Computed values

formula	space group	system	measured	method	atomic volume [Å^3/atom]
SiC2N4	Pn-3m	-	-	MACE-MPA-0 (machine-learned potential)	21.2
cubic Cs<sub>2</sub>NaYbCl<sub>6</sub>	Fm-3m	biaxially strained by +1.2% in the (001) plane	-	PET-OMat-S (machine-learned potential)	32.2
In6GaAs6Sb	R3m	+1.2% biaxial strain in the (0001) plane	-	GGA-PBEsol	28.8
tetragonal Mo2B	I4/mcm	-	volume 12.15 Å³/atom (diffraction)	r²SCAN	12.2
tetragonal Cs<sub>2</sub>TiCl<sub>4</sub>IBr	I4mm	-	-	GGA-PBEsol	32.2
ScGe2	Cmcm	-2.4% biaxial strain in the (001) plane	-	r²SCAN	17.8
monoclinic Sr<sub>2</sub>AuSbO<sub>6</sub>	C2/m	-	-	GGA-PBEsol	14.2
Ca2V3O8	C2/m	+1.5% biaxial strain in the (001) plane	-	SevenNet-l3i5 (machine-learned potential)	12.7
hexagonal LiBiO<sub>2</sub>	P6<sub>3</sub>/mmc	-	LiBiO2 (Ibam): volume 14.51 Å³/atom (diffraction)	LDA+U	16.4
tetragonal Ca<sub>4</sub>ZnO<sub>5</sub>	I4	biaxially strained by +1% in the (001) plane	-	GGA-PBEsol	13.0
Ruddlesden-Popper Ba2SnO4	I4/mmm	+1% uniaxial strain along [110]	unstrained Ba2SnO4 (I4/mmm): volume 16.17 Å³/atom (diffraction)	PET-OMAD-S (machine-learned potential)	16.4
MgAgInSe2S	P1	P1 order with 50% unlike pairs	-	r²SCAN	26.2